cubic Ag<sub>3</sub>AsSe<sub>4</sub> (space group P-43m, no. 215) by hybrid DFT (HSE06) => formation energy per atom -0.1 eV per atom
ScZrCo4 (space group F-43m) by PET-OMat-S (machine-learned potential) => polycrystalline longitudinal sound velocity 5.296 km/s, polycrystalline shear wave velocity 2.752 km/s, Debye temperature (elastic) 384.6 K
CaAg2Ga3 (space group P6/mmm) by BEEF-vdW => formation energy per atom -0.2 eV per atom
Cs2Ge2TeSeS4 (space group P1, triclinic) by hybrid DFT (HSE06) => computed bandgap 2.5 eV
orthorhombic Ni<sub>5</sub>Cr (space group Cmmm, no. 65) by DFT (r2SCAN) (remark: doubtful) => average volume per atom 11 Å^3/atom
Ba2Bi3 (space group Immm), +2% biaxial strain in the (001) plane by DFT (r2SCAN) => average volume per atom 41 Å^3/atom; vs measured: unstrained Ba2Bi3 (Immm): volume = 38.43 Å³/atom (293 K, diffraction)
cubic CoMnZrGe (space group F-43m, no. 216), biaxial ε<sub>∥</sub> = +1.5%, (001) plane by DFT (PBEsol) => elastic strain energy 6.595 meV per atom, direction-averaged in-plane stress σ<sub>ip</sub> (positive for tension) 5.214 GPa
D022 VPt3 (space group I4/mmm), +1.5% uniaxial strain along [110] by WC => magnetic moment per atom 0.1 μB/atom; vs measured: unstrained VPt3 (I4/mmm): saturation moment per atom = 0.025 μB (4.2 K, high-field magnetization to 150 kOe)
Na2MgSnSe4 (space group I-4), at 2 GPa by hybrid DFT (HSE06) => computed smallest valence-to-conduction band gap at the same k-point 2.575 eV
tetragonal ScSr<sub>2</sub>O<sub>4</sub> (space group I4/mmm, no. 139) by HSE12s => Hill-averaged shear modulus G<sub>H</sub> 54.87 GPa, polycrystalline Young's modulus (Hill) 142.1 GPa, elastic stiffness c11 209.8 GPa, elastic stiffness c12 60.95 GPa, elastic stiffness c13 63.46 GPa, elastic stiffness c33 243.8 GPa
monoclinic C<sub>2</sub>Br<sub>4</sub>S<sub>2</sub> (space group P2<sub>1</sub>/c, no. 14) by ωB97X => computed bandgap 8.5 eV
trigonal V<sub>2</sub>Nb<sub>3</sub>CN<sub>4</sub> (space group P3m1, no. 156) by PET-OMat-S (machine-learned potential) (remark: without LO-TO splitting) => highest-frequency Γ mode without LO–TO splitting 700 cm⁻¹
tetragonal Ca<sub>3</sub>SbBrCl<sub>2</sub> (space group P4/mmm, no. 123) by DFT (PBEsol) => average electron effective mass 0.37 m_e
orthorhombic VWSiGe<sub>3</sub> (space group Amm2, no. 38) by PBEsol+DMFT => largest screened d-shell local moment in the paramagnetic phase 0.256 μ_B, max. instantaneous d moment 1.859 μ_B, effective mass enhancement 1.192
PtPdSe4 (space group P-1) by rVV10 => average DOS within approximately ±0.4 eV of the Fermi level 0.371 states/eV per atom
cubic La<sub>2</sub>CaSe<sub>4</sub> (space group Fd-3m, no. 227) by MN15 => computed bandgap 4.3 eV
rhombohedral Ga<sub>2</sub>In<sub>3</sub>P<sub>3</sub>Sb<sub>2</sub> (space group R3m, no. 160), +2% uniaxial deformation along [1-100] by hybrid DFT (HSE06) => average volume per atom 27 Å^3/atom
tetragonal AlMoW<sub>2</sub> (space group P4<sub>2</sub>/mmc, no. 131) by EAM (force field) => compression modulus 271 GPa
ScGa4AlAs6 (space group P3m1), on the lattice of ScGa4AlP6 by DD-RSH-CAM => computed smallest valence-to-conduction band gap at the same k-point 2.302 eV
trigonal Ba<sub>3</sub>Se<sub>2</sub>Te (space group P-3m1, no. 164) by DFT-LDA => average volume per atom 36 Å^3/atom
NbMoS3Se (space group P3m1), +1.5% uniaxial strain along [11-20], other dimensions held by rev-vdW-DF2 => average DOS within approximately ±0.2 eV of the Fermi level 0.509 states/eV per atom, elastic strain energy 2.409 meV per atom, axial stress under uniaxial loading (tensile positive) 2.573 GPa
cubic AlCuPtZr (space group F-43m, no. 216) by rSCAN => average DOS within approximately ±0.2 eV of the Fermi level 0.339 states/eV per atom, mean magnitude of the group velocity on the Fermi surface 3.855 10⁵ m/s
monoclinic Zn<sub>2</sub>Si<sub>2</sub>PAs<sub>3</sub> (space group C2, no. 5), biaxial ε<sub>∥</sub> = +2%, (001) plane by DFT (PBEsol) (remark: doubtful) => mean high-frequency relative permittivity 12.70, polarization-averaged long-wavelength refractive index 3.564
rhombohedral Ca<sub>2</sub>SSe (space group R-3m, no. 166), uniaxially strained by +1.5% along [0001], zero transverse strain by DFT (PBEsol) => elastic strain energy 1.566 meV per atom, axial stress under uniaxial loading (tensile positive) 1.437 GPa